Calculated properties

Experiment gives Ca4Bi6O13 (Amm2) a band gap of 2.82 eV (powder, diffuse reflectance). Calculations on Ca4Bi6O13 (#38) with HSE06 yield a calculated band gap of 2.97 eV.
Calculations on ZrTaC2 (R-3m) with PBEsol yield a resistivity from phonons at 300 K (in the basal plane) of 16.11 μΩ cm, a resistivity from phonons at 300 K (along c) of 14.20 μΩ cm, an electron-phonon coupling constant λ of 0.515 and an electrons' mean free path at 300 K of 7.005 nm.
With LDA, we obtain for Ba2TeCl2 (#164) (remark: doubtful) a hole mass (harmonic mean over directions) of 1.612 m_e.
With HISS, we obtain for Sn2Bi2Te2S3 (Cm) a volume of 31.5 Å³ per atom.
Calculations on α-Ti (P63/mmc) (-1% uniaxial strain along [11-20]) with MACE-MPA-0 (machine-learned potential) yield an energy relative to the unstrained cell of 0.411 meV/atom and a uniaxial stress, positive in tension of -0.780 GPa.
Experimentally, AlN (hexagonal, P63mc) has a band gap of 6.28 eV (0 K). With HSE06, we obtain for rock-salt AlN a calculated band gap of 6.04 eV.
With r2SCAN, we obtain for ZrS2 (#166) a calculated smallest direct gap of 1.834 eV.
With PBEsol, we obtain for AlSbO3 (#160) (remark: without LO-TO splitting) a highest zone-center phonon of 688 cm⁻¹.